Computed values

r2SCAN meta-GGA predicts that ScInN2 [P3m1] (-4.5% uniaxial strain along [1-100]) has an average transverse strain of 1.694 %. r2SCAN meta-GGA gives InAlPSb [R3m] (remark: without LO-TO splitting) a top zone-centre optical mode of 353 cm⁻¹. r2SCAN+SOC gives Ba1 Ge4 Ir4 Sr1 [Cmmm] a calculated band gap of 0.00 eV. rVV10 predicts that alpha-arsenic telluride (+1% isotropic strain within the (001) plane) has a mean atomic volume of 30.7 Å3/atom. In experiments on unstrained As2Te3 (C2/m), the volume is 28.47 Å³/atom (diffraction). HSE06 hybrid DFT gives MoPt2-type VPt2 (-2.25% isotropic strain within the (010) plane) (remark: without LO-TO splitting) a top zone-centre optical mode of 242 cm⁻¹. HSE06 hybrid DFT predicts that Pb5 S1 Se3 Te1 [I4mm] (-2.25% [001] uniaxial strain, lateral dimensions fixed) has an average nearest-neighbor distance ⟨d_NN⟩ of 2.982 Å, a minimum distance from Te to its nearest neighbors of 3.113 Å and a longest Te bond length in the first coordination shell of 3.225 Å. mBJ gives SnC2O4 [C2/c] a calculated band gap of 3.55 eV. r2SCAN-L gives K3 Na2 P2 Rb1 [P3m1] an electron effective mass of 0.16 m0. r2SCAN+D3(BJ)-ATM gives Mg2GeSiN4 [I-4] a static relative permittivity of 8.5. evGW0@r2SCAN gives Mg1 S4 Zn3 [P3m1] a calculated direct band gap of 4.038 eV. Experiment gives Zn0.75Mg0.25S (alloy, P63mc) a band gap of 3.95 eV (film, 300 K, optical transmission). GGA-PBEsol gives Mo4VRu [P4/mmm] a lowest zone-centre optic mode frequency (negative when imaginary) of 106.0 cm⁻¹. MS-B86bl gives Ag2 Sb1 Ti1 [P4/mmm] a mean atomic volume of 18.3 Å3/atom.